First-principles data

With DFT (PBEsol), we obtain for the (110) surface of ClFLi2 (P4/mmm) (film thickness 11.9 Å) (remark: doubtful: the cells may differ in a second way, such as a distortion that only some of them made, so their differences needn't come from the stated change) an IP of 7.5 eV. Calculations on the (010) surface of CGeSi4 (Cm) (film thickness 7.2 Å) with DFT (PBE) yield an IP of 4.9 eV. Calculations on the (100) surface of Pb4Se5Sn (I4/mmm) (film thickness 8.6 Å) with r2SCAN+rVV10 yield an IP of 4.6 eV. With HSE06 hybrid DFT, we obtain for the (010) surface of wolframite-type MgO4W (film thickness 5.8 Å) an IP of 8.3 eV. With DFT (PBE), we obtain for the (10-10) surface of hexagonal CdTe (film thickness 4.0 Å) an IP of 5.4 eV. As measured, CdTe (F-43m) has an ionisation energy of 5.8 eV. Calculations on In substituting for Ge (site 2 of 2) in a sheet of GeAsSe (1 in 8) with HSE03 yield an IP of 6.0 eV. With DFT-LDA, we obtain for the (11-20) surface of ordered In0.5Al0.5Sb (R3m) (film thickness 4.4 Å) an IP of 5.2 eV. Calculations on the (11-20) surface of ordered GaP0.6As0.4 (R3m) (film thickness 5.9 Å) with DFT-LDA yield an IP of 5.3 eV. With DFT (PBEsol), we obtain for the (100) surface of LaSi2NbO8 (I-4m2) (3.4 Å film) an IP of 6.7 eV. With DFT (PBEsol), we obtain for the (10-10) surface of OZn (film thickness 8.4 Å) an IP of 5.9 eV. In experiments on it, the ionisation energy is 7.82 eV ((10-10) face). Calculations on the (001) surface of huebnerite MnO4W (film thickness 7.5 Å) with r2SCAN meta-GGA yield an IP of 5.6 eV. With DFT-LDA, we obtain for the (100) surface of Si2Sn (I-4m2) (8.2 Å slab, dangling bonds saturated with H) an IP of 4.6 eV. Calculations on the (100) surface of ordered Ge0.5Si0.5O2 (Cmmm) (film thickness 15.3 Å) with HSEsol yield an IP of 9.3 eV. Calculations on a nanosheet of In6SSe5 with LAK (remark: doubtful) yield an IP of 6.4 eV. With DFT (PBE), we obtain for the (100) surface of orthorhombic GeN2Zn (Pna21) (film thickness 8.2 Å) an IP of 5.5 eV. Calculations on the (11-20) surface of MgO3Zn2 (P3m1) (film thickness 9.6 Å) with DFT-LDA yield an IP of 5.9 eV.